First-principles data

r2SCAN run on Hg2Cd2Se3Te [#6], +1.5% biaxial strain in the (100) plane finished: volume = 31.3 Å³ per atom
PET-OMAD-S (machine-learned potential) run on NbAgGa2 [#123] finished: volume = 15.9 Å³ per atom
PBEsol run on TaCoAl5 [#123] finished: volume = 15.1 Å³ per atom
r2SCAN run on AgNiSn [#129] finished: volume = 17.6 Å³ per atom
vdW-DF3-opt2 run on Zn3SeC3 [#187] finished: volume = 13.0 Å³ per atom
r2SCAN run on Mg2LaZn2 [#139], -2% biaxial strain in the (110) plane finished: volume = 22.4 Å³ per atom
r2SCAN run on NaSr2AcTe2Se2 [#10], +1% uniaxial strain along [010] finished: volume = 34.0 Å³ per atom
PBEsol run on Ir5Ru3 [#123] finished: volume = 13.8 Å³ per atom
HSE06 run on Ti2TaAl3 [#47] finished: volume = 16.2 Å³ per atom
vdW-DF3-opt1 run on BaPtTlSn2 [Imm2] finished: volume = 27.3 Å³ per atom
AM05 run on SrIn2I4 [#12], at 2 GPa finished: volume = 37.7 Å³ per atom
LDA run on Ba2ScSnO6 [#225] finished: volume = 13.7 Å³ per atom
r2SCAN run on CsNa5Bi2 [P3m1] finished: volume = 37.4 Å³ per atom
r2SCAN+SOC run on Sr2MgBi2 [#36] finished: volume = 35.9 Å³ per atom
LDA run on TiB [Cmcm] finished: volume = 10.2 Å³ per atom; vs experimental value: TiB (Pnma): volume 10.67 Å³/atom (diffraction)
HSE06 run on CrC [Fm-3m] finished: volume = 8.9 Å³ per atom